Simulation summary

HSE06@PBE run on MgZnF4 [Cmmm], -1.6% uniaxial deformation along [010] finished: calculated band gap = 7.73 eV
PBE0 run on LaScO3 (lanthanum scandium oxide) [P3m1], with the lattice vectors of LaLuO3 finished: calculated band gap = 5.82 eV [experiment: unstrained LaScO3 (Pnma): band gap = 6.0 eV (onset of optical conductivity)]
DFT-PBEsol run on Cu2CdSnO4 [P-3m1], +0.5% equibiaxial strain in (10-10) finished: calculated band gap = 0.00 eV
DFT-r2SCAN run on SnO (tin(II) oxide), ultrathin sheet finished: calculated band gap = 3.42 eV
GW (G0W0 from LDA) run on rhombohedral barium metatitanate, +1.5% equibiaxial strain in (0001) finished: calculated band gap = 4.13 eV [experiment: unstrained BaTiO3 (tetragonal, P4mm): band gap = 3.3 eV]
PW91 run on FeCoSeTe, sheet (remark: doubtful) finished: calculated band gap = 0.00 eV
DFT-PBEsol run on Ca2AlTaO6 [P4/mmm] finished: calculated band gap = 1.61 eV
DFT-PBE run on ZnSn2O3 [P4/nmm] finished: calculated band gap = 0.00 eV
DFT-PBE run on Cs2FeCl4 [I4/mmm] finished: calculated band gap = 0.00 eV
DFT-r2SCAN run on MnGeO3 (manganese metagermanate) [R3c] finished: calculated band gap = 0.39 eV
DFT-r2SCAN run on In2AlP2Sb [I-4m2] finished: calculated band gap = 0.80 eV
PBE0@PBE run on GeSi5 [I-4m2], at p = 1 GPa finished: calculated band gap = 1.67 eV
DFT-PBEsol run on Ta2Co [I4/mcm] finished: calculated band gap = 0.00 eV [experiment: band gap = 0 eV (C16, a metal, no gap)]
PBEsol+D3(BJ) run on InGaS2 [P-6m2], on the lattice of InGaSe2 finished: calculated band gap = 0.47 eV
revTPSS run on TaMoS2Se2 [P3m1] finished: calculated band gap = 0.00 eV
DFT-PBE run on Sr2FeWO6 (SFWO) [Fm-3m] finished: calculated band gap = 0.00 eV
DFT-HSE06 run on Pb2ZrTiO6 [R3m] finished: calculated band gap = 4.03 eV
r²SCAN+rVV10 run on HfSiO4 (hafnium(IV) silicate) [P-6m2], -1.5% equibiaxial strain in (0001) finished: calculated band gap = 5.08 eV [experiment: unstrained HfSiO4 (amorphous): band gap = 6.0 eV]
HSE06@PBE run on defect chalcopyrite CdGa2Te4 [I-4], +1.5% uniaxial strain along [001] finished: calculated band gap = 1.63 eV
GW (G0W0 from PBEsol) run on 2H-WSSe, under +3.6% shear between [0001] and [11-20] finished: calculated band gap = 1.13 eV [experiment: WSSe (P3m1): optical gap = 1.89 eV (film, 1 layer, 4 K, reflectance contrast and photoluminescence)]
DFT-PBE run on GeAs2S4 [Pnma] finished: calculated band gap = 0.74 eV
GW (G0W0 from PBEsol) run on Sc3InN4 [Cmmm] finished: calculated band gap = 1.73 eV
DFT-PBEsol run on TiTaW6 [Pmmm], (001) plane strained biaxially by +1.6%, remaining dimensions unchanged finished: calculated band gap = 0.00 eV
DFT-PBE run on Ni3Al4 [C2/m], +0.5% uniaxial deformation along [001] finished: calculated band gap = 0.00 eV
PBE0@PBE run on Mg4Se3S [Pm-3m] finished: calculated band gap = 3.45 eV
LDA+U run on ZnPbF6 [P4/mmm] finished: calculated band gap = 0.00 eV
DFT-PBE run on FePtPdNi [Pmmm], -4.5% equibiaxial strain in (010) finished: calculated band gap = 0.00 eV
GW (G0W0 from PBE) run on thortveitite-type Mg2As2O7 [C2/m] finished: calculated band gap = 5.80 eV
r²SCANh run on Cd2Zn3S3Se2 [R3m], +3% uniaxial deformation along [0001] finished: calculated band gap = 2.15 eV
DFT-HSE06 run on half-Heusler ZrPdSn, -1.5% equibiaxial strain in (111) finished: calculated band gap = 0.60 eV
HSE06@PBE run on BiNbO4 [P-1] finished: calculated band gap = 4.24 eV [experiment: band gap = 3.36 eV (powder, diffuse reflectance)]
DFT-PBE run on Ga2Al2N3As [Cm], -0.75% uniaxial strain along [001] finished: calculated band gap = 0.00 eV